Calculated properties

Crystal  Space group  Functional  Remark  Result  experimental value
C18H32CdN6O6S2  P-1  HSE06  -  calculated min. direct gap 3.87 eV; calculated E_gap with SO coupling 3.83 eV  -
Na4MnN3  C2/c  HSE06  -  calculated min. direct gap 3.00 eV; calculated E_gap with SO coupling 2.99 eV  -
KMnPuSe3  Cmcm  HSE06  -  calculated min. direct gap 2.57 eV  -
Cd3ZnO4  Pmn21  HSE06  -  calculated min. direct gap 1.30 eV; calculated E_gap with SO coupling 1.29 eV; calculated lowest direct bandgap including spin-orbit interaction 1.29 eV  Cd3ZnO4 (alloy, Fm-3m): optical gap 2.8 eV
Ba2Cu2NpS5  C2/m  HSE06  -  calculated min. direct gap 1.84 eV  -
Mg2WO5  Cmcm  GW (G₀W₀@r2SCAN)  -  calculated min. direct gap 5.02 eV; QP weight at the VBM 0.75; Z(CBM) 0.79; calculated E_gap with SO coupling 4.62 eV; calculated lowest direct bandgap including spin-orbit interaction 4.98 eV  -
K4Cd2SnGe  Amm2  HSE06  -  calculated min. direct gap 0.66 eV; calculated E_gap with SO coupling 0.34 eV; calculated lowest direct bandgap including spin-orbit interaction 0.66 eV  -
Dy3NS3  Pnma  r²SCAN  4f levels left out  calculated min. direct gap 1.75 eV  -
CsBaCo2Br8  P-1  r2SCAN+U+rVV10  -  calculated min. direct gap 0.49 eV  -
Ca2Ir2O7  Fd-3m  HSE06  -  calculated min. direct gap 0.29 eV  -
BaCaHg2F8  I-4m2  HSE06  -  calculated min. direct gap 4.35 eV; calculated E_gap with SO coupling 4.22 eV; calculated lowest direct bandgap including spin-orbit interaction 4.22 eV  -
Rb2CoPd2S4  Fmmm  HSE06  -  calculated min. direct gap 2.06 eV  -
AuScSnSe3  Pnma  r2SCAN+rVV10  -  calculated min. direct gap 0.73 eV; calculated E_gap with SO coupling 0.56 eV  -
TlScGeBr6  P312  HSE06  -  calculated min. direct gap 3.62 eV; calculated E_gap with SO coupling 3.37 eV; calculated lowest direct bandgap including spin-orbit interaction 3.55 eV  -
C20H17F5N2O2  P1  HSE06  -  calculated min. direct gap 5.34 eV; calculated E_gap with SO coupling 5.32 eV  -
C6H4BrClO  P21/c  HSE06  -  calculated min. direct gap 4.47 eV; calculated E_gap with SO coupling 4.47 eV  -